DFT results

Q: What does HSE06 give for Sr4GeSi3O16H8 in P1?
A: The calculated energy gap is 6.57 eV.

Task: estimate the HSE06 result for Sc2CoCaSbI4 in R3m.
Answer: calculated energy gap 1.31 eV

Q: What does DD-r2SCANH with spin-orbit coupling give for chalcopyrite BeSiAs2?
A: The calculated energy gap is 1.69 eV.

Q: What does HSE06 give for Mo2ThO8 in I4/m?
A: The calculated energy gap is 5.00 eV.

Q: What does r2SCAN give for ZnCu2Ir in C2/m?
A: The calculated energy gap is 0.00 eV.

Task: estimate the r2SCAN+rVV10 result for Ba6Ti4O15 in P4/nmm.
Answer: calculated energy gap 2.06 eV

Q: What does HSE06 give for InCdNaI2Br2 in Pnma?
A: The calculated energy gap is 2.86 eV.

Task: estimate the HSE06 result for GaZn8LiSe2S8 in P2/m.
Answer: calculated energy gap 2.56 eV

Q: What does HSE06 give for LiCaZnAlO4 in I-4?
A: The calculated energy gap is 5.02 eV.

Task: estimate the DD-RSH-CAM result for CO2 in P42/mnm.
Answer: calculated energy gap 12.12 eV

Q: What does HSE06 give for PbSb2O6-type SrSb2O6 in P-31m?
A: The calculated energy gap is 4.83 eV.
In experiments on it, the band gap is 5.0 eV (powder, optical).

Q: What does HSEsol give for SrBaSi2P4 in I-4?
A: The calculated energy gap is 1.54 eV.

Q: What does HSE06 give for Cu3Gd11CeSrO24 in P1?
A: The calculated energy gap is 2.41 eV.

Task: estimate the HSE06 result for ScMgNa7Ge4Se12 in P2.
Answer: calculated energy gap 2.91 eV

Q: What does HSE06 give for RbPaBr6 in R-3m?
A: The calculated energy gap is 3.15 eV.

Q: What does HSE06 give for Al2OTe2 in P-3m1?
A: The calculated energy gap is 3.37 eV.

Task: estimate the HSE06 result for Na12V4O17 in P1.
Answer: calculated energy gap 4.76 eV

Q: What does HSE06 give for Al2SrO4 in Pnma?
A: The calculated energy gap is 6.25 eV.
Experimentally, Al2SrO4 (P21) has an optical gap of 6.5 eV (onset of fundamental absorption in VUV spectra).

Q: What does HSE06 give for ZnBeSi2As4 in Pc?
A: The calculated energy gap is 1.55 eV.

Q: What does DD-r2SCANH with spin-orbit coupling give for GeTa4O12 in I-4?
A: The calculated energy gap is 5.70 eV.

Task: estimate the HSE06 result for MgCuLiSiO4 in C2221.
Answer: calculated energy gap 3.10 eV

Task: estimate the G0W0 with spin-orbit coupling result for W2RuSe4 in P-1.
Answer: calculated energy gap 0.94 eV

Q: What does r2SCAN+rVV10 give for AuBaC6 in Immm?
A: The calculated energy gap is 0.00 eV.

Q: What does an optimally tuned hybrid with spin-orbit coupling give for Al3GaLi4O8 in P1?
A: The calculated energy gap is 8.15 eV.

Task: estimate the HSE06 result for ZnCuLiGeS4 in Pc.
Answer: calculated energy gap 2.94 eV

Task: estimate the HSE06 result for MoTeSe in P-3m1.
Answer: calculated energy gap 0.88 eV

Q: What does HSE06 give for Be11YbSe12 in P-31m?
A: The calculated energy gap is 0.57 eV.

Q: What does r2SCAN+rVV10 give for Ag in Cmmm?
A: The calculated energy gap is 0.00 eV.
Experiment gives Ag (Fm-3m) a band gap of 0 eV (a metal, no gap).

Task: estimate the HSE06 result for hexagonal BN.
Answer: calculated energy gap 5.52 eV
Measurements on it find a band gap of 6.0 eV (hexagonal (α-BN), approximate).

Q: What does HSE06 give for GaGe3 in I-42d?
A: The calculated energy gap is 0.00 eV.

Task: estimate the HSE06 with spin-orbit coupling result for Sr4As2O in I4/mmm.
Answer: calculated energy gap 1.76 eV

Q: What does HSE06 give for TiGa2RbSbO8 in P42/m?
A: The calculated energy gap is 4.03 eV.